{"formula": "CdSn5O6", "sg": "Pm", "xc": "HSE06", "calculated energy band gap [eV]": 1.59}
{"formula": "KYHf2O6", "sg": "Amm2", "xc": "r2SCAN", "calculated energy band gap [eV]": 4.55}
{"formula": "BaSrTi2O6", "sg": "P4/mmm", "case": "+1.5% uniaxial strain along [001]", "expt.": "Ba0.5Sr0.5TiO3 (alloy, Pm-3m): optical gap = 3.96 eV (film)", "xc": "GW (G₀W₀@PBE)", "calculated energy band gap [eV]": 3.04}
{"formula": "GeSSe", "sg": "Imma", "xc": "HSE06", "calculated energy band gap [eV]": 0.00}
{"formula": "CuGeO2", "sg": "Cmc21", "xc": "PBE+D3", "calculated energy band gap [eV]": 0.00}
{"formula": "CaH2O2", "case": "isolated sheet, biaxial in-plane strain ε = +3%", "xc": "revPBE+D3(BJ)", "calculated energy band gap [eV]": 3.71}
{"formula": "W2Ta2S3Se5", "sg": "P3m1", "case": "with the lattice vectors of W2Ti2S3Se5", "xc": "PBE+D3(BJ)", "calculated energy band gap [eV]": 0.00}
{"formula": "manganese metagermanate (MnGeO3)", "sg": "R3c", "case": "under biaxial strain of -3.6% in the (0001) plane", "xc": "PBE", "calculated energy band gap [eV]": 0.00}
{"formula": "Zr3VO8", "sg": "Pm-3m", "xc": "PBE+U", "calculated energy band gap [eV]": 0.00}
{"formula": "Pb2MgMoO6", "sg": "I4/m", "xc": "revPBE+U", "calculated energy band gap [eV]": 1.81}
{"formula": "barium monoxide (BaO)", "sg": "P4/nmm", "expt.": "BaO (Fm-3m): band gap = 3.9 eV", "xc": "GW (G₀W₀@PBE)", "calculated energy band gap [eV]": 4.63}
{"formula": "tetragonal perovskite BTO", "case": "under biaxial strain of -1.5% in the (001) plane", "expt.": "unstrained BaTiO3 (tetragonal, P4mm): band gap = 3.3 eV", "xc": "GLLB-SC", "calculated energy band gap [eV]": 3.92}
{"formula": "zincite (zinc(II) oxide)", "expt.": "band gap = 3.2 eV (bulk)", "xc": "PBE0@PBE", "calculated energy band gap [eV]": 3.19}
{"formula": "LiSrGaP2", "sg": "I-4m2", "xc": "PBE", "calculated energy band gap [eV]": 0.75}
{"formula": "β-quartz germania", "expt.": "GeO2 (rutile, P42/mnm): band gap = 4.68 eV", "xc": "r2SCAN", "calculated energy band gap [eV]": 4.01}
{"formula": "HInO2", "sg": "Pmn21", "expt.": "optical gap = 3.7 eV (at an unstated temperature, by diffuse reflectance, on a powder)", "xc": "HSE06@PBE", "calculated energy band gap [eV]": 3.48}
{"formula": "LiH", "sg": "Fm-3m", "case": "-1% uniaxial strain along [111]", "xc": "PBEsol", "calculated energy band gap [eV]": 2.75}
{"formula": "WMoS2Se2", "sg": "P-3m1", "case": "uniaxial [1-100] strain of -1%", "expt.": "WMoS2Se2 (alloy, P63/mmc): optical gap = 1.74 eV (nanostructure, UV-Vis absorbance)", "xc": "HSE06@PBE", "calculated energy band gap [eV]": 0.88}
{"formula": "V2WMo2C5", "sg": "R-3m", "xc": "PBEsol", "calculated energy band gap [eV]": 0.00}
{"formula": "Sc2YN3", "sg": "Immm", "xc": "PBE", "remark": "doubtful: so small a gap may close between the k-points", "calculated energy band gap [eV]": 0.04}
{"formula": "BaSrHf2O6", "sg": "Cmmm", "xc": "GW (G₀W₀@PBE)", "calculated energy band gap [eV]": 5.19}
{"formula": "vacancy-ordered double perovskite Rb2SnBr6", "sg": "Fm-3m", "xc": "PBE0@PBE", "calculated energy band gap [eV]": 2.98}
{"formula": "NbV3O8", "sg": "C2/m", "xc": "HSEsol", "calculated energy band gap [eV]": 0.00}
{"formula": "ordered W0.5Mo0.5S2", "case": "isolated sheet", "xc": "rev-vdW-DF2", "calculated energy band gap [eV]": 1.76}